BeZn₂SeTe₂ (space group P6₃mc) / HSE06 hybrid DFT / cell volume per atom 25 Å³ per atom
Al5Si (space group P-62m) / PET-MAD-S 1.6 (machine-learned potential) / cell volume per atom 16 Å³ per atom
CdHgC₄N₄S₄ (space group I4̄) / r2SCAN+SOC / cell volume per atom 21 Å³ per atom
fluorite-type barium dibromide (space group Fm3̄m) / DFT (PBEsol) / cell volume per atom 37 Å³ per atom; vs measured: BaBr2 (Pnma): volume = 33.90 Å³/atom (diffraction)
magnesium cadmium zinc oxide MgCdZn₅O₇ (space group R3m) / HSE06 hybrid DFT / cell volume per atom 12 Å³ per atom
Rh2Zn4GeSi (space group P-6m2) / DFT (PBEsol) / cell volume per atom 15 Å³ per atom
LaNbO₄ (lanthanum orthoniobate) (space group I4₁/a) / HISS / cell volume per atom 14 Å³ per atom; vs measured: LaNbO4 (C2/c): volume = 13.85 Å³/atom (diffraction)
PbHg5S2Te4 (space group P3m1) / r2SCAN meta-GGA / cell volume per atom 34 Å³ per atom
Sr₂Cu₂ZnO₂Se₂ (space group I4/mmm) / MACE-MPA-0 (machine-learned potential) / cell volume per atom 17 Å³ per atom
Pt-Mn compound PtMn (space group P4/mmm), -1.6% uniaxial strain along [001] / HSE06 hybrid DFT / cell volume per atom 15 Å³ per atom; vs measured: unstrained PtMn (P4/mmm): volume = 13.79 Å³/atom (diffraction)
TeBr₃ (space group Cm), at 1 GPa / HSE06+D3 / cell volume per atom 33 Å³ per atom
Cu₄Mg₂SiGeS₈ (space group Pm) / r2SCAN meta-GGA / cell volume per atom 19 Å³ per atom
IrPt4Al5 (space group P4/m) / r2SCAN meta-GGA / cell volume per atom 14 Å³ per atom
LaAsO₄ (lanthanum orthoarsenate) (space group I4₁/amd) / vdW-DF-cx / cell volume per atom 15 Å³ per atom
titanium molybdenum niobium carbide Ti₂MoNbC₄ (space group P4mm) / PET-MAD-S 1.6 (machine-learned potential) / cell volume per atom 11 Å³ per atom
Y-Sc-Ni compound YSc₂Ni₃ (space group P4/mmm) / r2SCAN+rVV10 / cell volume per atom 17 Å³ per atom